PET-MAD-S 1.6 (machine-learned potential) run on Al3Ga3P5As (Pmm2), uniaxial strain ε = +1% along [100] finished: E_strain = 0.787 meV per atom, uniaxial normal stress (compression negative) = 1.197 GPa
SevenNet-l3i5 (machine-learned potential) run on FeMnBi2O6 (R3) finished: lowest optical-branch frequency at the BZ center (negative for an imaginary mode) = -194.0 cm-1
GGA-PBEsol run on VTi3O8 (C222), uniaxial strain ε = -1% along [100] finished: net magnetization = 0.08 μB per atom
r²SCAN run on Ag2Se (Fm-3m) finished: volume per atom = 21.7 Å^3/atom; vs experiment: Ag2Se (P212121): volume 19.86 Å³/atom (290 K, diffraction)
vdW-DF-cx run on PbCaPI (Pmm2) finished: volume per atom = 40.2 Å^3/atom
DFT-LDA run on CLYC (YLiCs2Cl6), 6 GPa (remark: without LO-TO splitting) finished: ω_max(Γ) = 380 cm-1
GGA-PBE run on CuMnLaGe2 (I-4m2) finished: computed band-gap energy = 0.00 eV
PBE0 run on Ru4GeSi3 (R3) (remark: doubtful: the step to a band edge, which was taken from another method's bands, may not hold here) finished: computed band-gap energy = 1.30 eV